DFT results

In the lab, InS (Pnnm) shows a band gap of 1.9 eV (single crystal, 300 K, optical measurements).
Task: estimate the DD-RSH-CAM with spin-orbit coupling result for InS (Cmce, no. 64).
Answer: computed band gap 1.19 eV

Task: estimate the DFT-HSE06 result for Ag2Zn3ThTe2O12 (I41/acd).
Answer: computed band gap 2.39 eV

Task: estimate the DFT-HSE06 result for VO2F (Pmmn).
Answer: computed band gap 3.26 eV

When In2Se3 (alpha (3R), rhombohedral layered, R3m) is measured, the band gap is 1.25 eV (300 K, scanning tunnelling spectroscopy).
Q: What does DD-RSH-CAM with spin-orbit coupling give for In2Se3 (P63mc, no. 186)?
A: The computed band gap is 0.89 eV.

Task: estimate the DFT-HSE06 result for NaLi2CuH4 (I-42m, no. 121).
Answer: computed band gap 3.21 eV

Task: estimate the DFT-r2SCAN result for Hf2B2Bi (P-6m2, no. 187).
Answer: computed band gap 0.00 eV

Q: What does DFT-HSE06 give for CaAlTiN3 (P21, no. 4)?
A: The computed band gap is 4.02 eV.

Q: What does DFT-HSE06 give for K2TaSbO6 (P4/mmm, no. 123)?
A: The computed band gap is 2.43 eV.